With PBE, we obtain for NiCo₆Fe₇ (P2/m, #10) (ε_biax = +1% in the (001) plane) a density of electronic states g(E) within roughly 0.4 eV on either side of the Fermi level of 0.806 states/eV per atom, a spin polarisation near the Fermi level of -62.59 %, a highest spin magnetic moment among all atomic sites of 2.829 μ_B, an energy relative to the unstrained structure of 1.982 meV atom⁻¹ and an avg. in-plane stress (+ = tension) of 2.748 GPa.
With r²SCAN, we obtain for CrNaK₃Cl₆ (R-3m, #166) a density of electronic states g(E) within roughly 0.4 eV on either side of the Fermi level of 0.241 states/eV per atom, a spin polarisation near the Fermi level of 100 % and a highest spin magnetic moment among all atomic sites of 3.769 μ_B.
With PBE, we obtain for VNbTi₂O₈ (Pmmm, #47) (ε_biax = +2% in the (100) plane) a density of electronic states g(E) within roughly 0.4 eV on either side of the Fermi level of 0.392 states/eV per atom, a spin polarisation near the Fermi level of 61.75 % and a highest spin magnetic moment among all atomic sites of 1.260 μ_B.
With PBE, we obtain for GeWO5 (Pmma) (+1.5% uniaxial strain along [100]) (remark: doubtful) a density of electronic states g(E) within roughly 0.4 eV on either side of the Fermi level of 0.173 states/eV per atom.
With r²SCAN, we obtain for Ta3Ni2Si (Fd-3m) (at 10 GPa) (remark: doubtful: the average over energy may be far from the value at the Fermi level itself, and can even change the other way) a density of electronic states g(E) within roughly 0.4 eV on either side of the Fermi level of 0.772 states/eV per atom.
Experimentally, Fe2PO5 (Pnma) has an ordered moment of 4.22 μB (for Fe, the larger of two iron sites, at 12.1 K). Calculations on beta-Fe₂PO₅ with r²SCAN yield a density of electronic states g(E) within roughly 0.4 eV on either side of the Fermi level of 0.136 states/eV per atom and a highest spin magnetic moment among all atomic sites of 3.900 μ_B.
With PBE, we obtain for Nb3VC3Si (P3m1) a density of electronic states g(E) within roughly 0.4 eV on either side of the Fermi level of 0.502 states/eV per atom.
Calculations on Nb₂TaN₃ (Amm2, #38) (+2% strain along the [100] axis, no transverse cell relaxation) with PBE yield a density of electronic states g(E) within roughly 0.4 eV on either side of the Fermi level of 0.193 states/eV per atom, an energy relative to the unstrained structure of 7.724 meV atom⁻¹ and a tension-positive uniaxial stress of 11.73 GPa.
With r²SCAN+D3(BJ), we obtain for ordered In₁.₅Al₁.₅N₂As (P3m1, #156) a density of electronic states g(E) within roughly 0.4 eV on either side of the Fermi level of 0.238 states/eV per atom.
Calculations on W₃NbO₈ (Cm, #8) with PBEsol yield a density of electronic states g(E) within roughly 0.4 eV on either side of the Fermi level of 0.305 states/eV per atom.
Calculations on Pb₂Y (Cmce, #64) with PBE yield a density of electronic states g(E) within roughly 0.4 eV on either side of the Fermi level of 0.665 states/eV per atom.
With SCAN, we obtain for Mo₃NbN₄ (P-3m1, #164) a density of electronic states g(E) within roughly 0.4 eV on either side of the Fermi level of 0.435 states/eV per atom.
With r²SCAN+rVV10, we obtain for BAl₃C₃ (P6₃/mmc, #194) a density of electronic states g(E) within roughly 0.4 eV on either side of the Fermi level of 0.040 states/eV per atom.
Calculations on Ir₃LaGeSi (P6/mmm, #191) (ε_biax = -3% in the (0001) plane) with PBEsol (remark: doubtful) yield a density of electronic states g(E) within roughly 0.4 eV on either side of the Fermi level of 0.322 states/eV per atom.
Calculations on ReNiCa₃Se₇ (I4mm, #107) with PBE yield a density of electronic states g(E) within roughly 0.4 eV on either side of the Fermi level of 0.567 states/eV per atom.
With LDA, we obtain for VMnNP (Cc, #9) (ε_biax = -0.8% in the (001) plane) (remark: doubtful: the average over energy may be far from the value at the Fermi level itself, and can even change the other way) a density of electronic states g(E) within roughly 0.4 eV on either side of the Fermi level of 0.749 states/eV per atom.
With LDA, we obtain for Sn3Pb3C4Ge2 (P3m1) (remark: doubtful: the average over energy may be far from the value at the Fermi level itself, and can even change the other way) a density of electronic states g(E) within roughly 0.4 eV on either side of the Fermi level of 0.221 states/eV per atom.
With WC+SOC, we obtain for Ta₂ZrC₃ (P-3m1, #164) a density of electronic states g(E) within roughly 0.4 eV on either side of the Fermi level of 0.298 states/eV per atom.
Calculations on V3S4 (C2/m) (no spin) with PBE yield a density of electronic states g(E) within roughly 0.4 eV on either side of the Fermi level of 0.847 states/eV per atom and a ΔE with respect to the FM-initialized state of 79.77 meV per V atom.
With PBE, we obtain for Ti2Hf3Nb2C7 (Imm2) (at 20 GPa) a density of electronic states g(E) within roughly 0.4 eV on either side of the Fermi level of 0.233 states/eV per atom.
With LDA, we obtain for V₄TaHfN₆ (P3m1, #156) (ε_biax = -1.6% in the (10-10) plane) a density of electronic states g(E) within roughly 0.4 eV on either side of the Fermi level of 0.665 states/eV per atom, an energy relative to the unstrained structure of 8.236 meV atom⁻¹ and an avg. in-plane stress (+ = tension) of -8.621 GPa.
Calculations on HfSiCSn (P3m1, #156) with r²SCAN+rVV10+SOC yield a density of electronic states g(E) within roughly 0.4 eV on either side of the Fermi level of 0.452 states/eV per atom.
With PBEsol, we obtain for PdIrSi₂ (Pmm2, #25) a density of electronic states g(E) within roughly 0.4 eV on either side of the Fermi level of 0.308 states/eV per atom.
With LDA, we obtain for MoNbCSi (P3m1, #156) (ordered, space group P3m1, 14% unlike pairs) a density of electronic states g(E) within roughly 0.4 eV on either side of the Fermi level of 0.616 states/eV per atom.
Calculations on Ni₉PtFeMn (P4mm, #99) (ε_biax = -2.4% in the (110) plane) with PBE yield a density of electronic states g(E) within roughly 0.4 eV on either side of the Fermi level of 1.104 states/eV per atom, a spin polarisation near the Fermi level of -32.51 % and a highest spin magnetic moment among all atomic sites of 3.133 μ_B.
With PBEsol, we obtain for ZrHf₆C₇ (R-3m, #166) a density of electronic states g(E) within roughly 0.4 eV on either side of the Fermi level of 0.151 states/eV per atom.
With GFN1-xTB (tight binding), we obtain for Mo₃TaS₈ (Imm2, #44) (+1% strain along the [001] axis, no transverse cell relaxation) a density of electronic states g(E) within roughly 0.4 eV on either side of the Fermi level of 0.297 states/eV per atom, an energy relative to the unstrained structure of 0.853 meV atom⁻¹ and a tension-positive uniaxial stress of 1.498 GPa.
Calculations on SnSi₁₁ (C222, #21) (at 6 gigapascals) with WC yield a density of electronic states g(E) within roughly 0.4 eV on either side of the Fermi level of 0.356 states/eV per atom.
With PBEsol, we obtain for Co₇Ti₄Ge₃Si₃ (R3m, #160) (-3% biaxial strain parallel to (0001), zero out-of-plane strain) (remark: doubtful: the average over energy may be far from the value at the Fermi level itself, and can even change the other way) a density of electronic states g(E) within roughly 0.4 eV on either side of the Fermi level of 0.714 states/eV per atom.
Calculations on Li2Cr3SeO8 (R-3m) with PBE (remark: doubtful) yield a density of electronic states g(E) within roughly 0.4 eV on either side of the Fermi level of 0.128 states/eV per atom and a spin polarisation near the Fermi level of 99.96 %.
Calculations on ordered Sn₀.₅Ge₀.₂₅Si₀.₂₅ (Pm, #6) with PBE+D3 yield a density of electronic states g(E) within roughly 0.4 eV on either side of the Fermi level of 0.086 states/eV per atom.
Calculations on Al₂Y₃ (P4₂/mnm, #136) with PBE yield a density of electronic states g(E) within roughly 0.4 eV on either side of the Fermi level of 1.191 states/eV per atom.